First-principles data

## cubic strontium difluoride in Fm-3m
PBE results
crystallographic density Dx: 4.158 g/cm^3
average nearest-neighbor distance: 2.535 Å
a: 5.854 Å
average Sr-site bond length (8 nearest neighbors): 2.535 Å
measured: density = 4.277 g/cm³ (cubic, single crystal, 300 K), a = 5.8 Å

## Nb (columbium) in Im-3m
PBE results
crystallographic density Dx: 8.549 g/cm^3
average nearest-neighbor distance: 2.862 Å
a: 3.305 Å
average Nb-site bond length (8 nearest neighbors): 2.862 Å
measured: density = 8.55 g/cm³ (cubic), a = 3.301 Å (bcc, 298 K)

## antifluorite dipotassium telluride
r2SCAN results
crystallographic density Dx: 2.494 g/cm^3
average nearest-neighbor distance: 3.544 Å
a: 8.184 Å
average K-site bond length (4 nearest neighbors): 3.544 Å
measured: density = 2.51 g/cm³ (fluorite, X-ray), a = 8.168 Å (antifluorite)

## CdMgSe2 in Cm
PBEsol results
crystallographic density Dx: 4.496 g/cm^3
average nearest-neighbor distance: 2.592 Å
a: 7.386 Å
length of lattice vector b: 4.267 Å
unit-cell parameter c: 6.906 Å
β (conventional cell): 90.00 degrees

## FeMn3PtNi3 in P-4m2
PBEsol results
crystallographic density Dx: 10.29 g/cm^3
average nearest-neighbor distance: 2.515 Å
a: 3.600 Å
unit-cell parameter c: 7.369 Å
average Mn-site bond length (12 nearest neighbors): 2.582 Å

## NiAu7 in Fm-3m
PBE results
crystallographic density Dx: 17.40 g/cm^3
average nearest-neighbor distance: 2.894 Å
a: 8.187 Å
average Ni-site bond length (12 nearest neighbors): 2.894 Å

## LiTaO3 (lithium metatantalate) in Cmcm
PBEsol results
crystallographic density Dx: 5.606 g/cm^3
average nearest-neighbor distance: 1.903 Å
a: 6.589 Å
length of lattice vector b: 7.526 Å
unit-cell parameter c: 5.636 Å
closest interatomic contact involving tantalum: 1.795 Å
measured: LiTaO3 (trigonal, R3c): density = 7.45 g/cm³ (single crystal, 298 K)

## W3Nb4 in R3m
PBEsol results
crystallographic density Dx: 12.78 g/cm^3
average nearest-neighbor distance: 2.736 Å
a: 3.037 Å
unit-cell parameter c: 45.03 Å
average Nb-site bond length (12 nearest neighbors): 2.919 Å

## ScGe2SbSe5 in P3m1
rVV10 results
crystallographic density Dx: 5.189 g/cm^3
average nearest-neighbor distance: 2.775 Å
a: 4.022 Å
unit-cell parameter c: 16.15 Å
avg. 1NN shell distance (Se site): 2.833 Å

## GaBNAs in P-6m2
PBE+D3(BJ) results
crystallographic density Dx: 4.195 g/cm^3
average nearest-neighbor distance: 1.901 Å
a: 3.292 Å
unit-cell parameter c: 7.147 Å
average Ga-site bond length (3 nearest neighbors): 1.901 Å

## 6H-SiC in P63mc, started as P63mc
r2SCAN results
crystallographic density Dx: 3.225 g/cm^3
average nearest-neighbor distance: 1.885 Å
a: 3.078 Å
unit-cell parameter c: 15.10 Å
closest interatomic contact involving silicon: 1.884 Å
measured: density = 3.21 g/cm³ (6H, calculated from cell, X-ray), a = 3.081, c = 15.092 Å (6H)

## Sn2SiGe3N8 in Cm
PBEsol results
crystallographic density Dx: 6.563 g/cm^3
average nearest-neighbor distance: 1.946 Å
a: 10.29 Å
length of lattice vector b: 5.943 Å
unit-cell parameter c: 6.001 Å
β (conventional cell): 124.8 degrees

## Tl2ClI in Amm2
rev-vdW-DF2 results
crystallographic density Dx: 6.681 g/cm^3
average nearest-neighbor distance: 3.140 Å
a: 5.031 Å
length of lattice vector b: 4.517 Å
unit-cell parameter c: 12.49 Å
avg. 1NN shell distance (Tl site): 3.496 Å

## Y2Mg3Cd5 in Amm2
r2SCAN results
crystallographic density Dx: 5.571 g/cm^3
average nearest-neighbor distance: 2.845 Å
a: 6.284 Å
length of lattice vector b: 7.024 Å
unit-cell parameter c: 10.98 Å
average Y-site bond length (17 nearest neighbors): 3.620 Å

## GaAl2SbAs2 in P3m1
PBE results
crystallographic density Dx: 4.242 g/cm^3
average nearest-neighbor distance: 2.518 Å
a: 4.175 Å
unit-cell parameter c: 10.25 Å
average Sb-site bond length (4 nearest neighbors): 2.635 Å

## VW2MoS8 in P-6m2
PBE+D3(BJ) results
crystallographic density Dx: 6.225 g/cm^3
average nearest-neighbor distance: 2.390 Å
a: 3.150 Å
unit-cell parameter c: 23.93 Å
average V-site bond length (6 nearest neighbors): 2.348 Å

## NbSi4C5 in P3m1
PBE results
crystallographic density Dx: 3.902 g/cm^3
average nearest-neighbor distance: 1.920 Å
a: 3.147 Å
unit-cell parameter c: 13.16 Å
average Nb-site bond length (4 nearest neighbors): 2.077 Å

## Sr4Pb3 in I-43d
PBE results
crystallographic density Dx: 5.931 g/cm^3
average nearest-neighbor distance: 3.455 Å
a: 10.29 Å
average Pb-site bond length (8 nearest neighbors): 3.563 Å

## Sr2HfTiO6 in I4/m
PBEsol results
crystallographic density Dx: 6.551 g/cm^3
average nearest-neighbor distance: 2.098 Å
a: 5.601 Å
unit-cell parameter c: 8.042 Å
average Hf-site bond length (6 nearest neighbors): 2.058 Å

## GeSiC2 in P3m1
PBEsol results
crystallographic density Dx: 4.664 g/cm^3
average nearest-neighbor distance: 1.909 Å
a: 3.147 Å
unit-cell parameter c: 5.179 Å
average Ge-site bond length (4 nearest neighbors): 1.957 Å

## SnReTeO8 in P3m1
PBE+D3(BJ) results
crystallographic density Dx: 4.879 g/cm^3
average nearest-neighbor distance: 1.825 Å
a: 5.964 Å
unit-cell parameter c: 6.193 Å
average Re-site bond length (4 nearest neighbors): 1.758 Å

## SnGe2S3 in Cm
PBE results
crystallographic density Dx: 4.227 g/cm^3
average nearest-neighbor distance: 2.510 Å
a: 17.61 Å
length of lattice vector b: 3.781 Å
unit-cell parameter c: 4.290 Å
β (conventional cell): 97.93 degrees

## Sr2CoTeO6 in I4/m
PBEsol results
crystallographic density Dx: 6.138 g/cm^3
average nearest-neighbor distance: 2.087 Å
a: 5.554 Å
unit-cell parameter c: 8.029 Å
average Co-site bond length (6 nearest neighbors): 2.045 Å

## Na3TaS4 (sodium tetrathiotantalate) in I-43m
r2SCAN results
crystallographic density Dx: 3.445 g/cm^3
average nearest-neighbor distance: 2.523 Å
a: 7.144 Å
average Ta-site bond length (4 nearest neighbors): 2.283 Å

## Ta2S5 in P2/m
r2SCAN results
crystallographic density Dx: 5.029 g/cm^3
average nearest-neighbor distance: 2.380 Å
a: 4.881 Å
length of lattice vector b: 4.737 Å
unit-cell parameter c: 7.844 Å
β (conventional cell): 108.1 degrees

## Ba2PbNbO6 in P4/mmm
r2SCAN results
crystallographic density Dx: 7.093 g/cm^3
average nearest-neighbor distance: 2.217 Å
a: 6.102 Å
unit-cell parameter c: 4.217 Å
average Nb-site bond length (6 nearest neighbors): 2.009 Å

## Ga2AsN in R3m
PBE results
crystallographic density Dx: 5.438 g/cm^3
average nearest-neighbor distance: 2.118 Å
a: 3.637 Å
unit-cell parameter c: 18.26 Å
average N-site bond length (4 nearest neighbors): 2.117 Å

## γ-bismuth tin oxide
r2SCAN results
crystallographic density Dx: 8.466 g/cm^3
average nearest-neighbor distance: 2.133 Å
a: 10.64 Å
average Sn-site bond length (6 nearest neighbors): 2.069 Å

## MgO2 in I41/amd
PBE results
crystallographic density Dx: 2.438 g/cm^3
average nearest-neighbor distance: 1.997 Å
a: 3.955 Å
unit-cell parameter c: 9.806 Å
closest interatomic contact involving magnesium: 1.997 Å
measured: MgO2 (Pa-3): density = 3.3 g/cm³

## NiMoP in P-62m
PBEsol results
crystallographic density Dx: 8.052 g/cm^3
average nearest-neighbor distance: 2.418 Å
a: 6.408 Å
unit-cell parameter c: 3.230 Å
average Ni-site bond length (11 nearest neighbors): 2.648 Å
measured: density = 8.26 g/cm³ (ordered Fe2P (C22) type, measured density), a = 5.858, c = 3.668 Å (Fe2P type, 298 K, powder X-ray diffraction)

## TaZrSe4 in P2/m
r²SCAN+D3(BJ) results
crystallographic density Dx: 6.912 g/cm^3
average nearest-neighbor distance: 2.615 Å
a: 6.209 Å
length of lattice vector b: 3.615 Å
unit-cell parameter c: 6.295 Å
β (conventional cell): 90.17 degrees

## NaSbF6 (sodium antimony hexafluoride) in Fm-3m, uniaxial strain ∥ [110]: +0.8%
PBEsol results
crystallographic density Dx: 2.866 g/cm^3
average nearest-neighbor distance: 1.958 Å
shortest bond length from F to its first coordination sphere: 1.909 Å
largest F–ligand distance in the first coordination shell: 1.909 Å
average transverse strain: -0.309 %